Computed values

Crystal	Symmetry	Case	Theory	Remark	Result	measured
CuIn	P3m1, No. 156	-	MACE-MPA-0 (machine-learned potential)	-	mean atomic volume 19.1 A^3/atom	-
MoCo9	P-6m2	-	r²SCAN	-	theoretical VBM–CBM gap 0.00 eV	-
ScNaF4	R-3m	+2.4% uniaxial strain along [0001]	GGA-PBEsol	doubtful	hole effective mass (harmonic mean over directions) 2.696 m_0	-
Hf2ZrS4Se2	-	freestanding sheet, +1.6% uniaxial strain along a shortest lattice vector	r²SCAN	-	strain energy per atom 2.361 meV/atom; 2D uniaxial stress σ (positive in tension) 1.230 N/m	-
KC	I4_1/acd, No. 142	-	GGA-PBEsol	-	mean atomic volume 25.2 A^3/atom	volume 26.00 Å³/atom (diffraction)
CrMo3O12	Pm, No. 6	-	rev-vdW-DF2	-	formation energy per atom -1.97 eV atom⁻¹	-
Ba2CoWO6	Fm-3m	-	PBE+U	-	net magnetic moment μ 0.30 Bohr magnetons per atom	saturation moment per atom 0.21 μB (in a saturating field, 1.6 K, pulsed-field magnetization)
In3BP4	P-43m	-	GGA-PBEsol	without LO-TO splitting	highest Γ-point phonon frequency 543 1/cm	-
ε-dititanium nitride	-	+1.5% uniaxial strain along [100]	r²SCAN+rVV10	-	theoretical VBM–CBM gap 0.00 eV	-
Hf4TiCN4	R3m, No. 160	-1.5% biaxial strain in the (0001) plane	GGA-PBE	-	mean density of states in a window of roughly ±0.2 eV centred on E_F 0.298 states/eV per atom	-
Fe2Co4CdSi	R-3m	-	PET-OMat-S (machine-learned potential)	-	wavenumber of the lowest-lying optical phonon at the Brillouin zone centre (negative if imaginary) 128.0 1/cm	-
Co2PtPdNi4	Pmmm, No. 47	-	MACE-MPA-0 (machine-learned potential)	-	Voigt–Reuss–Hill shear modulus 97.65 GPa; modulus of elasticity (Hill average) 252.4 GPa; polycrystalline Poisson's ratio ν (Hill average) 0.292; polycrystalline longitudinal elastic wave velocity v_l 5.479 km s⁻¹; transverse elastic wave velocity in the polycrystal 2.967 km s⁻¹; elastic Debye temperature θ_D 427.7 K	-
Cs2SnBrClI4	I4mm, No. 107	-1.5% biaxial strain in the (001) plane	MS2	-	effective mass of electrons 0.33 m_0	-
Sr2ZrTiO6	P4/mcc, No. 124	+1% biaxial strain in the (001) plane	GGA-PBEsol	-	theoretical VBM–CBM gap 2.54 eV	-
strontium titanium oxide	P4mm, No. 99	-	GGA-PBE	-	formation energy per atom -3.16 eV atom⁻¹	SrTiO3 (Pm-3m): formation enthalpy -400.9 kcal/mol, or -3.477 eV/atom (298 K)
tin	P4/nmm, No. 129	-2% uniaxial strain along [001]	DFT-LDA	-	mean density of states in a window of roughly ±0.4 eV centred on E_F 0.546 states/eV per atom; strain energy per atom -0.641 meV/atom; σ (uniaxial, tension positive) -3.863 GPa	-
MgCdZn2Se4	P3m1, No. 156	-	revPBE+D3(BJ)	doubtful: it includes the strain energy of another functional's geometry	formation energy per atom -0.71 eV atom⁻¹	-
nickel(II) tungstate	P2/c, No. 13	spins alternating (001) planes	SCAN	-	largest atomic spin magnetic moment 1.666 μB	NiWO4 (P2/c): ordered moment 2.25 μB (for Ni, by neutron diffraction, on a single crystal)
Pt5Ga3	Cmmm, No. 65	-	MS2	-	mean density of states in a window of roughly ±0.2 eV centred on E_F 0.343 states/eV per atom	-
thallium gallium telluride	-	freestanding sheet, -1.5% uniaxial strain in its plane, at right angles to a shortest lattice vector	GGA-PBE	doubtful	IP 4.53 eV	-
ZrMoN2	R-3m, No. 166	-	MACE-MPA-0 (machine-learned potential)	-	elastic stiffness c44 125.5 GPa	-
SrPbRu2O6	P4/mmm	-	SevenNet-0 (machine-learned potential)	-	bulk modulus 156 GPa	-
Sc2InGaO6	Cm, No. 8	+1.2% biaxial strain in the (001) plane	GGA-PBEsol	-	theoretical E_g (direct) 3.317 eV	-
Pt2Pd2GeSi3	Pm, No. 6	+3% uniaxial strain along [001]	r²SCAN	-	mean atomic volume 15.4 A^3/atom	-